Calculated properties

At the TASK level, Li2ScO2F [P-3m1] shows a calculated minimum direct energy gap of 6.055 eV.
At the HSEsol level, Ca2AuO2Cl [R-3m] shows a calculated minimum direct energy gap of 4.030 eV.
According to PBE0+SOC, Pb2CdSnS4 [R3m] (at the lattice parameters of Pb2CdSnSe4) (remark: doubtful: a control may not isolate what it is meant to, or may not be quite as described) has a calculated minimum direct energy gap of 1.941 eV.
At the HSE06 level, CsKNa2Te2 [P-3m1] shows a calculated minimum direct energy gap of 2.811 eV.
At the DSH level, K3AlP2 [Ibam] (biaxially strained by +1.6% in the (001) plane) shows a calculated minimum direct energy gap of 1.912 eV.
According to HSE06+D3, AlS [P63/mmc] has a calculated minimum direct energy gap of 3.265 eV.
At the SCAN0 level, LiLaS2 [P-3m1] (on the lattice of LiYS2) shows a calculated minimum direct energy gap of 3.576 eV.
According to HSE06, K2HgSnSe4 [I-42m] (P = 1 GPa) has a calculated minimum direct energy gap of 2.448 eV.
At the r2SCANh level, B1 AlN (biaxially strained by -1.5% in the (111) plane) shows a calculated minimum direct energy gap of 7.719 eV. In the lab, AlN (F-43m) shows a smallest direct gap of 5.93 eV (film, spectroscopic ellipsometry).
According to r2SCAN, BaIn2TeSe3 [C2] (biaxially strained by -2% in the (100) plane) has a calculated minimum direct energy gap of 2.122 eV.
According to DD-RSH-CAM, GaAlN2 [P4/nmm] (P = 8 GPa) has a calculated minimum direct energy gap of 4.492 eV.
At the HSE06 level, CaO3 [Aea2] (biaxially strained by +1.5% in the (001) plane) shows a calculated minimum direct energy gap of 4.634 eV.
According to r2SCAN0+SOC, InGaAl4N3P3 [Cm] (uniaxially strained by -3% along [100]) has a calculated minimum direct energy gap of 2.382 eV, a strain energy of 8.065 meV per atom and a longitudinal stress in uniaxial tension (+) or compression (−) of -5.455 GPa.
According to r2SCAN0, Na2CN2 [C2/m] has a calculated minimum direct energy gap of 5.797 eV.
At the RS-DDH level, BiSbTe2Br2 [Pm] shows a calculated minimum direct energy gap of 1.523 eV.
At the HISS+SOC level, BaCu2Se2 [P-3m1] (on the lattice of SrCu2Se2) shows a calculated minimum direct energy gap of 2.374 eV. Experiment gives BaCu2Se2 (Pnma) an optical gap of 1.8 eV (roughly, at room temperature, by optical transmission and diffuse reflectance, on a polycrystal).